We ran PBE0@PBE on Ca2PbF6 (10-10) in P-3m1, no. 164 (3.5 Å thin film) and found that its valence band maximum below the vacuum level is 9.12 eV.

When orthorhombic BaCl2 (001) in Pnma, no. 62 (4.7 Å thin film) is calculated with PBEsol+D3, the valence band maximum below the vacuum level is 7.97 eV.

We ran HSE06@PBE on Rb2PdC2 (11-20) in P-3m1, no. 164 (8.0 Å thin film) and found that its valence band maximum below the vacuum level is 3.56 eV.

We ran DFT (r2SCAN) on In2WO6 (001) in P42/mnm, no. 136 (9.6 Å thin film) and found that its valence band maximum below the vacuum level is 5.16 eV.

Measurements on InP (F-43m) find an ionisation energy of 5.7 eV (photoemission threshold). We ran DFT (LDA) on wurtzite InP (10-10) (10.9 Å thin film) and found that its valence band maximum below the vacuum level is 5.25 eV.

As measured, the (110) surface of ZnS (F-43m) has an ionisation energy of 7.5 eV ((110) face, photoemission). When zinc blende ZnS (110) in F-43m, no. 216 (11.4 Å thin film) is calculated with HSE06@PBE, the valence band maximum below the vacuum level is 6.87 eV.

When a sheet of Ge2AsP is calculated with HSE03, the valence band maximum below the vacuum level is 5.77 eV.

When ordered Cd0.5Zn0.5Se (11-20) in P3m1, no. 156 (10.3 Å thin film) is calculated with HSE06@PBE, the valence band maximum below the vacuum level is 6.31 eV.